Simulation summary

Zn3Al3Si2TaO14 [P321] by DFT-PBEsol (remark: doubtful) => m_h* (harmonic average over directions) 6.470 m0
TiAg2Al [P4/mmm] by EAM (force field) (remark: doubtful: it relaxed to a cell whose proportions differ from the given one's by over 8%) => elastic modulus C44 36.20 GPa, ν_H 0.378, isotropic aggregate V_P 4.451 km/s, v_t (polycrystal) 1.974 km/s, Debye characteristic temperature from elastic data 256.7 K
C14 Laves phase Co2Ta, [11-20] axis strained by +4.5%, remaining dimensions unchanged by DFT-r2SCAN => average DOS within approximately ±0.4 eV of the Fermi level 1.416 states/eV per atom, energy relative to the unstrained structure 32.14 meV atom⁻¹, uniaxial stress (+ tensile, − compressive) 17.68 GPa
Cl5Hg2K [#71] by DFT-PBEsol => softest optical mode frequency at q = 0 (negative if unstable) -70.32 cm^-1
CoPtPd2Si4 [Pm] by MACE-MPA-0 (machine-learned potential) (remark: without LO-TO splitting) => maximum zone-center phonon frequency (no LO-TO splitting) 377 cm^-1
Ga2PdSc2 [#127] by DFT-HSE06 => average DOS within approximately ±0.2 eV of the Fermi level 0.495 states/eV per atom, isotropic shear modulus μ (Hill approximation) 49.66 GPa, modulus of elasticity (Hill average) 127.9 GPa, elastic modulus C11 146.5 GPa, elastic modulus C12 112.5 GPa, elastic modulus C13 62.96 GPa
S4WZn [#15] by AK13 => computed direct gap E_g,dir 0.392 eV
Co3Ga [#225] by DFT-r2SCAN => a 5.673 Å, mass density 8.967 g/cm3, ⟨d_NN⟩ 2.457 Å
Cu5Ta [#12] by MACE-MPA-0 (machine-learned potential) => bulk modulus K 143 GPa
HgAlBSnO6 [R3] by PET-OMat-S (machine-learned potential) => V/N 12 Å³ per atom
Nb8Ni [#139] by DFT-r2SCAN => V/N 17 Å³ per atom
MgNb2O6 [P-31m], on the lattice of MgV2O6 by GW (G0W0 from r2SCAN) => computed direct gap E_g,dir 4.985 eV [measured: unstrained MgNb2O6 (Pbcn): optical gap 4.2 eV (single crystal, 15 K, optical absorption edge)]
In4Pb [#164] by DFT (LDA) => average DOS within approximately ±0.2 eV of the Fermi level 0.431 states/eV per atom
Pb4TaNbO9 [P3c1] by MACE-MPA-0 (machine-learned potential) => formation energy per atom -2.0 eV atom⁻¹
AlCd4GaPd2 [#187], +2.4% (0001) biaxial strain by DFT-PBEsol => V/N 19 Å³ per atom
TaPt2Pd [Pmmn] by PBEsol+SOC => average DOS within approximately ±0.2 eV of the Fermi level 0.454 states/eV per atom